We ran DFT (PBE) on FeSbS [Fdd2, #43] (non-spin-polarized) and found that its computed Eg^dir is 0.28 eV.
We ran DFT (r2SCAN) on Li2BaSrN2 [P-4m2] and found that its computed Eg^dir is 0.65 eV.
When CaSiF6 [R-3, #148] is calculated with DFT (r2SCAN), the computed Eg^dir is 8.77 eV.
We ran hybrid DFT (HSE06) on MgYCsTeSe2 [Cmcm, #63] and found that its computed Eg^dir is 3.07 eV.
We ran hybrid DFT (HSE06) on RhLiK2Cl6 [C2/m, #12] and found that its computed Eg^dir is 3.35 eV.
When MnZn2MgO4 [P3m1, #156] is calculated with r2SCAN+U+rVV10, the computed Eg^dir is 0.94 eV.
We ran DFT (r2SCAN) on WTl2O4 [P-3m1, #164] and found that its computed Eg^dir is 3.79 eV.
When ReCuBa2O6 [Fm-3m, #225] is calculated with DFT (r2SCAN), the computed Eg^dir is 0.40 eV.
When alpha-B2O3 [P3_121, #152] is calculated with DFT (r2SCAN), the computed Eg^dir is 7.59 eV.
We ran hybrid DFT (HSE06) on Sn2Tl2S3 [C2/c, #15] and found that its computed Eg^dir is 1.51 eV.
When TaBa3NaO6 [R-3c, #167] is calculated with r2SCANh, the computed Eg^dir is 4.71 eV, the computed energy gap including spin-orbit interaction is 4.71 eV, the ρ_calc is 6.50 g/cm3 and the formation energy with respect to competing phases is -70 meV/atom.
We ran hybrid DFT (HSE06) on Cu6PbO8 [Fm-3m, #225] and found that its computed Eg^dir is 1.87 eV.
We ran hybrid DFT (HSE06) on AlRbSe2 [I-42d, #122] and found that its computed Eg^dir is 3.71 eV.
When chalcopyrite ZnGeP2 [I-42d] is calculated with hybrid DFT (HSE06), the computed Eg^dir is 2.02 eV. When it is measured, the smallest direct gap is 2.37 eV (chalcopyrite, 298 K).
When ScB2O4F [Amm2, #38] is calculated with hybrid DFT (HSE06), the computed Eg^dir is 6.44 eV.
We ran hybrid DFT (HSE06) on SnCaN2 [P6_3/mmc, #194] and found that its computed Eg^dir is 2.67 eV. In experiments on SnCaN2 (R-3m), the band gap is 2.3 eV (UV-vis diffuse reflectance).
We ran DFT (r2SCAN) on Li2Si2O5 [Ccc2, #37] and found that its computed Eg^dir is 6.05 eV.
We ran hybrid DFT (HSE06) on Zn2K2Te3 [Amm2, #38] and found that its computed Eg^dir is 2.56 eV.
We ran r2SCAN+rVV10 on AgAuTcI6 [R3] and found that its computed Eg^dir is 0.66 eV.
When SnCs2As2 [Ibam, #72] is calculated with hybrid DFT (HSE06), the computed Eg^dir is 1.87 eV, the ρ_calc is 4.36 g/cm3 and the formation energy with respect to competing phases is -68 meV/atom.
When Bi2Ag2LiCs3 [C2/m, #12] is calculated with hybrid DFT (HSE06), the computed Eg^dir is 1.78 eV.
When Ca2BN2Cl [R-3m, #166] is calculated with r2SCANh, the computed Eg^dir is 4.54 eV, the ρ_calc is 2.44 g/cm3 and the formation energy with respect to competing phases is -47 meV/atom. When Ca2BN2Cl (orthorhombic) is measured, the density is 2.5 g/cm³ (from X-ray cell). When Ca2BN2Cl (Pnma) is measured, the band gap is 3.99 eV (powder, diffuse reflectance).
We ran hybrid DFT (HSE06) on Ag2CsBS3 [Pmmn, #59] and found that its computed Eg^dir is 2.16 eV.
We ran hybrid DFT (HSE06) on NiAsP [Cc] and found that its computed Eg^dir is 1.51 eV.